Computed values

compound, symmetry, system, functional, remark, result, measured
Ge3SiC2, "Imm2, No. 44", at 5 GPa, GFN1-xTB (tight binding), -, volume 15.7 Å³/atom, -
ZnGaNO, Pca21, -, r²SCAN, -, energy of formation -1.17 eV/atom, -
Ba2Ag4CuGe3, "P-4m2, No. 115", +1% biaxial strain in the (001) plane, r²SCAN, -, lattice constant a 4.669 Å; lattice constant c 10.50 Å; density 7.164 g/cm³; mean distance to the nearest neighbour 2.825 Å; shortest distance from Ge to its first shell of neighbours 2.634 Å; longest distance from Ge to its first shell of neighbours 2.699 Å, -
yttrium oxyiodide, "P4/nmm, No. 129", -, HSE06+D3(BJ), -, calculated smallest direct gap 4.727 eV, -
Au3Cu, "Pm-3m, No. 221", -, MACE-MPA-0 (machine-learned potential), -, volume 16.7 Å³/atom, volume 15.76 Å³/atom (diffraction)
NbW2Mo4, C2/m, -1.6% uniaxial strain along [001], r²SCAN, -, "density of states within about 0.2 eV of the Fermi level 0.447 states/eV per atom; uniaxial stress, positive in tension -5.088 GPa", -
CrFe4Rh, "F-43m, No. 216", -, vdW-DF2, doubtful, net moment 0.86 μB/atom, -
Ru2AgCu5, P3m1, -, GGA-PBEsol, -, volume 12.8 Å³/atom, -
Ti2Sn3S5Se5, "Cm, No. 8", +3% biaxial strain in the (001) plane, rev-vdW-DF2, -, volume 23.9 Å³/atom, -
Mn4FePtNi4, P4mm, -0.8% biaxial strain in the (001) plane, HSE06, -, net moment 2.31 μB/atom, -
NbMoCdC, "P-3m1, No. 164", -, GGA-PBEsol, -, density of states within about 0.2 eV of the Fermi level 0.580 states/eV per atom; shear modulus (Hill average) 94.78 GPa; Young's modulus (Hill average) 240.2 GPa; elastic constant C11 321.9 GPa; elastic constant C12 101.7 GPa; elastic constant C13 109.9 GPa, -
Ru3Ni3Ge2Si2, "Cm, No. 8", +1% biaxial strain in the (010) plane, MS-PBEl, -, density of states within about 0.2 eV of the Fermi level 0.674 states/eV per atom, -
Cs2Rb2TeSe, Aem2, -, GGA-PBEsol, doubtful: it relaxed to a cell whose proportions differ from the given one's by over 8%, mean electron mass 0.31 m_e, -
Zn6Te5Se, "C2/m, No. 12", -, r²SCAN, -, density 6.739 g/cm³; mean distance to the nearest neighbour 2.743 Å; lattice constant a 6.935 Å; lattice constant b 12.04 Å; lattice constant c 6.946 Å; β of the conventional cell 109.6 °, -
PbHg3S2Se2, "Fmm2, No. 42", -, GGA-PBEsol, -, mean electron mass 0.24 m_e, -
CdZn7Se8, "P3m1, No. 156", -, GGA-PBEsol, -, mean electron mass 0.09 m_e, -
CaPS3, "R-3, No. 148", -, r2SCAN+D3(BJ), -, energy of formation -1.27 eV/atom, -
Mo4ZrN4, I4/m, -, PET-OMat-S (machine-learned potential), -, volume 11.2 Å³/atom, -
GaAl6BN8, "P3m1, No. 156", on the lattice of InAl6BN8, GGA-PBEsol, -, hole mass (harmonic mean over directions) 0.718 m_e, -
Li2HgGeS2Se2, Fmm2, +1% biaxial strain in the (001) plane, GW (G₀W₀@HSE06), -, calculated band gap 2.69 eV, -
ScKS2O8, C2/m, -, GGA-PBEsol, -, onset of strong absorption (10 per μm) 4.827 eV; reflectance at 589 nm 7.003 %; refractive index at 589 nm 1.720; extinction coefficient at 589 nm 0.000; refractive index at 193 nm 1.982; extinction coefficient at 193 nm 0.204, "ScKS2O8 (phase not stated): refractive index 1.528 (single crystal, at 589 nm, in the basal plane, crystals regarded as uniaxial positive)"
VSnO4, "Pmc2_1, No. 26", -, GGA-PBEsol, -, net moment 0.17 μB/atom, -
Re5Al, "Cmmm, No. 65", -, HSE06, -, density of states within about 0.2 eV of the Fermi level 0.643 states/eV per atom, -
rutile-type ZrO2, P42/mnm, -, B3LYP, -, calculated band gap 5.48 eV, ZrO2 (phase not stated): band gap 5.8 eV